- orthorhombic AlGdO3: r2SCAN a 5.305 Å, b lattice parameter 7.441 Å, lattice parameter c 5.245 Å [experiment: a = 5.29, b = 7.44, c = 5.25 Å (powder XRD, on the paper's own axes)]
- brucite (MgO2H2): rVV10 a 3.178 Å, lattice parameter c 4.679 Å [experiment: a = 3.13, c = 4.74 Å (brucite)]
- LaAu2Ge2 (space group I4/mmm): revTPSS a 4.407 Å, lattice parameter c 10.514 Å [experiment: a = 4.422, c = 10.45 Å (ThCr2Si2-type tetragonal, 300 K, powder XRD)]
- L21 FeCo2Si: PBE0 a 5.612 Å [experiment: a = 5.64 Å (Heusler)]
- Sn5Cu6 (space group C2/c, monoclinic): PBE0 a 11.064 Å, b lattice parameter 7.286 Å, lattice parameter c 9.876 Å, β 98.80 deg [experiment: a = 11.022, b = 7.282, c = 9.827 Å (on the paper's own axes)]
- ZnLi2Ge (space group F-43m, cubic): PBE a 6.168 Å [experiment: a = 6.123 Å (cubic, single crystal, 298 K, single-crystal X-ray diffraction)]
- D8m Mo5Si3: revTPSS a 9.618 Å, lattice parameter c 4.873 Å [experiment: a = 9.62, c = 4.9 Å (pure, not carbon-stabilised)]
- Ni2B (space group I4/mcm): HSE06 a 4.898 Å, lattice parameter c 4.251 Å [experiment: a = 4.989, c = 4.246 Å (CuAl2 type, X-ray powder diffraction)]
- klockmannite CuSe: SCAN a 3.971 Å, lattice parameter c 17.312 Å [experiment: a = 3.93, c = 17.22 Å (klockmannite)]
- chalcopyrite ZnSnP2 (space group I-42d): r2SCANh a 5.645 Å, lattice parameter c 11.305 Å [experiment: a = 5.651, c = 11.302 Å (chalcopyrite, ordered, X-ray diffraction)]
- Co3Lu (space group R-3m, rhombohedral): revPBE+D3 a 4.862 Å, lattice parameter c 23.765 Å [experiment: a = 4.955, c = 24.101 Å (PuNi3 type, X-ray diffraction)]
- ErPdBi (space group F-43m): vdW-DF2 a 6.890 Å [experiment: a = 6.595 Å (300 K, powder X-ray diffraction)]
- iseite (Mo3Mn2O8): HSEsol a 5.720 Å, lattice parameter c 10.220 Å [experiment: a = 5.799, c = 10.268 Å (diffraction)]
- SbSBr (space group Pnma): r2SCAN0 a 8.498 Å, b lattice parameter 3.956 Å, lattice parameter c 10.031 Å [experiment: a = 8.26, b = 3.97, c = 9.79 Å (diffraction, on the paper's own axes)]
- L12 Al3Sc (space group Pm-3m, cubic): r2SCAN0 a 4.079 Å [experiment: a = 4.103 Å (L12 ordered cubic, 300 K)]
- bixbyite In2O3: r2SCAN+D3 a 10.132 Å [experiment: a = 10.14 Å (cubic)]
- W: OFR2 a 3.155 Å [experiment: a = 3.16 Å (bcc, 298 K)]
- alpha-ZrSi (space group Pnma, orthorhombic): RPBE a 7.056 Å, b lattice parameter 3.824 Å, lattice parameter c 5.352 Å [experiment: a = 6.968, b = 3.778, c = 5.291 Å (diffraction, on the paper's own axes)]
- sillenite Bi12GeO20: revTPSS a 10.148 Å [experiment: a = 10.145 Å]
- Tl2Te (space group C2/c, monoclinic): optB88-vdW a 16.057 Å, b lattice parameter 9.130 Å, lattice parameter c 31.739 Å, β 100.45 deg
- C15 Rh2Sm: r2SCAN a 7.554 Å [experiment: a = 7.539 Å (MgCu2 type)]
- beta-AgI (space group P63mc): AM05 a 4.599 Å, lattice parameter c 7.505 Å [experiment: a = 4.58, c = 7.49 Å (wurtzite, 93 K)]
- RbYTe2O6 (space group Pnma, orthorhombic): LDA a 13.243 Å, b lattice parameter 6.049 Å, lattice parameter c 8.140 Å [experiment: a = 13.728, b = 6.041, c = 8.632 Å (298 K, diffraction, on the paper's own axes)]
- Pd3Li2B (space group P4332, cubic): r2SCAN0 a 6.745 Å [experiment: a = 6.753 Å (filled β-Mn type)]
- BaSi2O5 (space group Pnma, orthorhombic): r2SCAN+D3 a 13.512 Å, b lattice parameter 7.668 Å, lattice parameter c 4.597 Å [experiment: a = 13.53, b = 7.69, c = 4.63 Å (diffraction, on the paper's own axes)]
- pyrite-type SiP2: HSEsol a 5.663 Å [experiment: a = 5.704 Å (cubic pyrite-type, powder X-ray diffraction)]
- BiO4I (space group Pca21, orthorhombic): optB88-vdW a 5.673 Å, b lattice parameter 11.106 Å, lattice parameter c 5.750 Å [experiment: a = 5.658, b = 11.039, c = 5.748 Å (296 K, diffraction, on the paper's own axes)]
- CuSr2O2Br2 (space group I4/mmm, tetragonal): PBE+D3 a 3.982 Å, lattice parameter c 17.159 Å [experiment: a = 3.991, c = 17.136 Å (single crystal, single-crystal X-ray diffraction)]
- FeSO4 (space group Pnma): vdW-DF3-opt2 a 8.732 Å, b lattice parameter 6.732 Å, lattice parameter c 4.801 Å [experiment: a = 8.704, b = 6.801, c = 4.787 Å (293 K, diffraction, on the paper's own axes)]
- FeBaF4 (space group Cmc21, orthorhombic): r2SCAN a 4.303 Å, b lattice parameter 14.834 Å, lattice parameter c 5.686 Å [experiment: a = 4.24 Å (on the paper's own axes)]
- hcp Ho (space group P63/mmc, hexagonal): RPBE a 3.654 Å, lattice parameter c 5.674 Å [experiment: a = 3.578, c = 5.618 Å (hcp, 297 K)]
- Mo10K3O30 (space group C2/m, monoclinic): r2SCAN+D4 a 18.263 Å, b lattice parameter 7.521 Å, lattice parameter c 9.910 Å, β 118.12 deg